First-principles data

1. CuAl2O4 (I41/amd), Co substituting for Cu, 1 in 4: DFT (PBEsol) a 5.713 Å, lattice parameter c 8.107 Å, average bond length at the dopant site (4 nearest neighbors) 1.906 Å, lattice volume change on a per-atom basis 0.087 %
2. Cd₄Se₃S (P-43m), Br-on-S substitution, 1 in 4: DFT (PBE) a 6.193 Å, average bond length at the dopant site (4 nearest neighbors) 2.961 Å, lattice volume change on a per-atom basis 2.814 %
3. Al₂NP (P3m1): r2SCAN meta-GGA a 3.466 Å, lattice parameter c 5.762 Å, D_calc 2.741 g/cm3, ⟨dNN⟩ 2.023 Å, shortest nearest-neighbor distance 1.894 Å
4. cesium sulfide (Cs₂S₃) (Cmc2₁): DFT (PBEsol) a 7.564 Å, lattice constant b 10.98 Å, lattice parameter c 7.935 Å [lab value: a = 7.712, b = 10.939, c = 8.111 Å (diffraction, on the paper's own axes)]
5. nickel tin antimonide (Ni₃Sn₂Sb₂) (C2/m): DFT (PBEsol) a 12.11 Å, lattice constant b 4.018 Å, lattice parameter c 5.303 Å, D_calc 8.771 g/cm3, ⟨dNN⟩ 2.574 Å, lattice angle β of the conventional cell 105.3 °
6. InTe (Fm-3m): DFT (PBEsol) a 6.157 Å, D_calc 6.898 g/cm3, ⟨dNN⟩ 3.079 Å, average distance from Te to its 6 nearest neighbors 3.079 Å [lab value: a = 6.177 Å (298 K); InTe (tetragonal, I4/mcm): density = 6.29 g/cm³]
7. CoB (Pnma): DFT (PBE) a 5.159 Å, lattice constant b 3.061 Å, lattice parameter c 3.917 Å, D_calc 7.487 g/cm3, ⟨dNN⟩ 1.961 Å, shortest nearest-neighbor distance 1.842 Å [lab value: a = 5.243, b = 3.037, c = 3.948 Å (diffraction, on the paper's own axes), density = 7.25 g/cm³ (single crystal, 291 K, specific gravity)]
8. intermetallic CoPdNi (P3m1), Mn-on-Ni substitution, 11.1% Mn: DFT (PBEsol) a 2.594 Å, lattice parameter c 6.218 Å, average bond length at the dopant site (12 nearest neighbors) 2.574 Å, lattice volume change on a per-atom basis 0.592 %
9. Pt₃Se₄Te₂ (P3m1), In-on-Pt substitution (site 3 of 3), 1 in 12: rev-vdW-DF2 a 3.910 Å, lattice parameter c 15.15 Å, average bond length at the dopant site (6 nearest neighbors) 2.756 Å, lattice volume change on a per-atom basis 1.626 %
10. intermetallic AgCuSn (I4/mmm), Zn-on-Sn substitution, 10% Zn: r2SCAN meta-GGA a 4.134 Å, lattice parameter c 12.72 Å, average bond length at the dopant site (9 nearest neighbors) 2.725 Å, lattice volume change on a per-atom basis -1.709 %
11. GaInNAs (P3m1), S-on-As substitution, 11.1% S: DFT (PBE) a 3.722 Å, lattice parameter c 6.572 Å, average bond length at the dopant site (4 nearest neighbors) 2.536 Å, lattice volume change on a per-atom basis -0.188 %
12. HfPtS2Te2 (Pm), P substituting for S (next to 1 Hf and 2 Pt), 1 in 8: rev-vdW-DF2 a 6.246 Å, lattice constant b 3.754 Å, lattice parameter c 6.135 Å, average bond length at the dopant site (3 nearest neighbors) 2.495 Å, lattice volume change on a per-atom basis -0.139 %
13. hafnium zirconium oxide (Hf₃ZrO₈) (Pmm2), Nb-on-Hf substitution (site 2 of 2), 1 in 6: DFT (PBEsol) a 3.557 Å, lattice constant b 7.122 Å, lattice parameter c 5.129 Å, average bond length at the dopant site (4 nearest neighbors) 2.011 Å, lattice volume change on a per-atom basis -0.343 %
14. yttrium scandium oxide (YScO₃) (R32): r2SCAN meta-GGA a 5.582 Å, lattice parameter c 14.60 Å
15. strontium aluminum tin hydride (SrAlSnH) (P3m1), P-on-Sn substitution, 1 in 9: r2SCAN meta-GGA a 4.464 Å, lattice parameter c 5.089 Å, average bond length at the dopant site (3 nearest neighbors) 2.461 Å, lattice volume change on a per-atom basis -1.884 %
16. argutite (GeO₂), N-on-O substitution, 1 in 16: r2SCAN meta-GGA a 4.428 Å, lattice parameter c 2.887 Å, average bond length at the dopant site (3 nearest neighbors) 1.921 Å, lattice volume change on a per-atom basis 0.950 %
17. WC-type NbN (P-6m2), Ta-on-Nb substitution, 5.56% Ta: r2SCAN meta-GGA a 2.952 Å, lattice parameter c 2.877 Å, average bond length at the dopant site (6 nearest neighbors) 2.218 Å, lattice volume change on a per-atom basis -0.035 %
18. molybdenum phosphide (MoP₄) (C2/c): DFT (PBEsol) a 5.299 Å, lattice constant b 11.12 Å, lattice parameter c 5.781 Å, D_calc 4.575 g/cm3, ⟨dNN⟩ 2.242 Å, lattice angle β of the conventional cell 110.5 ° [lab value: a = 5.313, b = 11.159, c = 5.834 Å (single crystal, 293 K, single-crystal XRD, on the paper's own axes)]
19. lead tin selenide (Pb₂SnSe₃) (C2/m): DFT-LDA a 22.01 Å, lattice constant b 4.235 Å, lattice parameter c 7.343 Å, lattice angle β of the conventional cell 109.4 °
20. Ti₅C₂N₃ (C2/m), P-on-C substitution, 1 in 6: r2SCAN meta-GGA a 10.12 Å, lattice constant b 3.050 Å, lattice parameter c 7.490 Å, average bond length at the dopant site (6 nearest neighbors) 2.308 Å, lattice volume change on a per-atom basis 3.537 %
21. rock-salt ZrN: DFT (PBEsol) a 4.552 Å, D_calc 7.409 g/cm3, ⟨dNN⟩ 2.276 Å, shortest nearest-neighbor distance 2.276 Å [lab value: a = 4.56 Å (cubic, 298 K), density = 7.3 g/cm³ (rocksalt, X-ray density)]